Compound & Symmetry & System & expt. & Theory & Remark & Result \\
\hline
Pb4SSe2Te & Pmm2 & - & - & PBEsol & - & V/N 29.1 Å³/atom \\
HfTiO4 & P-4m2 & on the lattice of HfZrO4 & HfTiO4 (orthorhombic, Pbcn): optical gap = 3.42 eV (film, as deposited, indirect allowed transition, XPS Hf:Ti 0.48:0.52, optical absorption) & PBEsol & - & theoretical electronic band gap 2.03 eV \\
cubic diamond (carbon) & - & -1% biaxial strain in the (001) plane & unstrained C (diamond, Fd-3m): hole mass = 0.75 m_e (298 K) & LDA (VWN) & - & direction-averaged hole mass m$_h$ (harmonic mean) 0.343 m_0 \\
CoFe$_4$Mn$_3$ & C2/m & +2% uniaxial strain along [100] & - & LDA & - & electronic density of states near the Fermi level (within about 0.2 eV) 1.264 states/eV per atom; spin polarization P close to the Fermi level 36.76 %; maximum spin magnetic moment on a single atom 2.181 μ_B \\
VLiSSe & Cm & - & - & PBEsol & - & magnetization M 0.00 μB per atom \\
VTiBa$_2$S$_6$ & P-3m1 & - & - & PBEsol & - & a 6.661 Å; c-axis length 5.574 Å; crystal density 4.386 g/cm3; average nearest-neighbour interatomic distance 2.562 Å; distance from barium to the closest atom in its first coordination shell 3.331 Å; first-shell Ba bond distance (max.) 3.421 Å \\
NiMgPBr & Pmm2 & - & - & PBE & doubtful: it includes the strain energy of another functional's geometry & ΔH$_f$ -0.34 eV per atom \\
NiCo$_3$Hf$_3$ & R-3 & - & - & PBE & - & magnetization M 0.10 μB per atom \\
α-titanium(II) oxide & C2/m & +2% biaxial strain in the (001) plane, other dimensions held & - & LDA & - & energy relative to the unstrained structure 13.81 meV atom⁻¹; average of the two in-plane principal stresses (tension taken as positive) 10.19 GPa \\
IrNa$_4$O$_4$ & I4/m & at 15 GPa & - & r²SCAN+rVV10 & - & theoretical electronic band gap 0.00 eV \\
zirconium orthosilicate & I4$_1$/amd & - & a = 6.604, c = 5.98 Å (zircon, natural, 1.2 wt% HfO2), density = 4.6 g/cm³ (zircon, natural zircon sand grains) & PBEsol & - & a 6.617 Å; c-axis length 5.979 Å; crystal density 4.651 g/cm3; average nearest-neighbour interatomic distance 1.714 Å \\
IrRh & P4/mmm & -2.25% biaxial strain in the (001) plane, other dimensions held & - & PBE & - & average nearest-neighbour interatomic distance 2.658 Å; distance from iridium to the closest atom in its first coordination shell 2.658 Å; first-shell Ir bond distance (max.) 2.693 Å \\
ZrHfSe$_4$ & P-3m1 & +0.75% biaxial strain in the (0001) plane & - & PBE+D3(BJ) & - & lowest Γ-point phonon frequency excluding acoustic modes (imaginary reported as negative) 26.50 1/cm \\
In2AlN2As & Imm2 & - & - & LDA & - & lowest Γ-point phonon frequency excluding acoustic modes (imaginary reported as negative) 102.8 1/cm \\
delta-lithium metaaluminate & - & - & LiAlO2 (P41212): volume = 10.43 Å³/atom (345 K, diffraction) & TPSS & - & V/N 7.9 Å³/atom \\
iron(II) chloride & C2/m & +1% uniaxial strain along [010] & - & WC & not the ground state; doubtful & electronic density of states near the Fermi level (within about 0.4 eV) 0.916 states/eV per atom \\
InGaTe2 & - & sheet & - & r²SCAN+D3(BJ) & doubtful & conduction band minimum below the vacuum level 3.90 eV \\
zinc blende gallium(III) arsenide & F-43m & +4.5% uniaxial strain along [110], other dimensions held & unstrained GaAs (F-43m): highest zone-centre phonon = 268.2 cm⁻¹ (far-infrared ellipsometry) & MACE-MPA-0 (machine-learned potential) & without LO-TO splitting & ω$_{max}$(Γ) 237 1/cm \\
calcium magnesium nitride & P-3m1 & - & - & r²SCAN & - & electron band mass 0.24 m_0 \\
Nb$_3$VN$_4$ & R-3m & at 10 GPa & - & PET-OMat-S (machine-learned potential) & - & V/N 10.1 Å³/atom \\
titanium orthosilicate & Cmmm & - & - & MACE-MPA-0 (machine-learned potential) & without LO-TO splitting & ω$_{max}$(Γ) 833 1/cm \\
BiInAg & Imm2 & +2% uniaxial strain along [010] & - & PBE+D3(BJ) & - & V/N 24.5 Å³/atom \\
SnSSe & - & nanosheet, +1.2% uniaxial strain along a shortest lattice vector & - & r²SCAN & - & electron band mass 0.35 m_0 \\
TaCl5 & P21/c & - & TaCl5 (C2/m): volume = 26.38 Å³/atom (193 K, diffraction) & PBE+D3(BJ) & doubtful & V/N 29.6 Å³/atom \\
HfNbO₄ (hafnium niobium oxide) & P2₁/c, no. 14 & - & - & PBEsol & - & V/N 12.0 Å³/atom \\
diiron arsenide & P4/nmm & - & ordered moment = 2.05 μB (for Fe, 290 K, Fe II site) & PBEsol & - & electronic density of states near the Fermi level (within about 0.2 eV) 0.990 states/eV per atom; spin polarization P close to the Fermi level -73.02 %; maximum spin magnetic moment on a single atom 2.200 μ_B \\
Sn$_2$Hf & P6$_2$22 & +2.4% biaxial strain in the (0001) plane & - & PBEsol & doubtful & energy relative to the unstrained structure 17.25 meV atom⁻¹ \\
Pt$_8$GeSi$_7$ & Pm & -1.2% biaxial strain in the (001) plane & - & PBE & - & V/N 15.4 Å³/atom \\
AlCuNi & F-43m & on the lattice of RuCuAl & - & PBEsol & - & magnetization M 0.00 μB per atom \\
wurtzite InSb & P63mc & -1% biaxial strain in the (11-20) plane & - & PBE & - & energy relative to the unstrained structure 1.585 meV atom⁻¹; average of the two in-plane principal stresses (tension taken as positive) -0.717 GPa \\
HfZrTiS₆ (hafnium zirconium titanium sulfide) & R3, no. 146 & - & - & PBE+D3(BJ) & - & V/N 20.5 Å³/atom \\
Cu$_6$NBr$_3$ & Fm-3m & - & - & PET-OMat-S (machine-learned potential) & - & lowest Γ-point phonon frequency excluding acoustic modes (imaginary reported as negative) -60.07 1/cm \\